Calculated properties

r2SCAN meta-GGA predicts that tetragonal HfCu₄Se₄ in I4̄2m (temperature: 300 K) has a lattice thermal conductivity along the a axis of 2.4 W m⁻¹ K⁻¹, a lattice contribution to the b-axis thermal conductivity of 2.4 W m⁻¹ K⁻¹ and a c-axis lattice thermal conductivity of 1.9 W m⁻¹ K⁻¹.
r²SCAN+U gives orthorhombic Ti₂CaO₄ in Cmcm (temperature: 600 K) a lattice thermal conductivity along the a axis of 6.7 W m⁻¹ K⁻¹, a lattice contribution to the b-axis thermal conductivity of 5.4 W m⁻¹ K⁻¹ and a c-axis lattice thermal conductivity of 5.2 W m⁻¹ K⁻¹.
r2SCAN meta-GGA gives KVP2S7 in C2 (at 300 K) a lattice thermal conductivity along the a axis of 0.92 W m⁻¹ K⁻¹, a lattice contribution to the b-axis thermal conductivity of 0.52 W m⁻¹ K⁻¹ and a c-axis lattice thermal conductivity of 0.25 W m⁻¹ K⁻¹.
r2SCAN meta-GGA gives 15R-ZnS in R3m (at 300 K) a lattice thermal conductivity along the a axis of 33 W m⁻¹ K⁻¹, a lattice contribution to the b-axis thermal conductivity of 33 W m⁻¹ K⁻¹ and a c-axis lattice thermal conductivity of 33 W m⁻¹ K⁻¹. In experiments on ZnS (F-43m), the thermal conductivity is 27 W/(m K) (300 K). In experiments on ZnS (wurtzite, P63mc), the thermal conductivity is 27 W/(m K) (in the basal plane).